crystal	symmetry	case	method	average volume per atom [Å^3/atom]	experiment
BaHBrCl	Pm	-	SevenNet-l3i5 (machine-learned potential)	28.1	-
Sr₂BaPbTe₄	P2/m, #10	-	DFT-PBEsol	37.0	-
V₂RhPt	P4/mmm, #123	-	HISS	13.4	-
W₃VSi₂C₆	P3m1, #156	at 10 GPa	DFT-r2SCAN	11.3	-
Ca₃SiO	Imma, #74	-	DFT (LDA)	19.6	Ca3SiO (Pnma): volume = 20.98 Å³/atom (diffraction)
ordered GaSbTe₂.₅Se₀.₅	Cm, #8	-	HSE06+D3(BJ)	30.3	-
ordered GaTe₀.₇₅Se₀.₂₅	P3m1, #156	-	HSE06+D3(BJ)	27.5	-
LaScZn₄	P6/mmm, #191	-	DFT-PBEsol	19.5	-
IrCoGeSi	Pmn21	-	DFT-PBEsol	13.4	-
TaGaSeCl₄	C2, #5	-	optB88-vdW	25.7	-
AlB₃P₂Sb₂	Cmm2, #35	-	DFT-r2SCAN	17.0	-
CuHg2AlS4	I-4	-	PET-OMAD-S (machine-learned potential)	21.3	-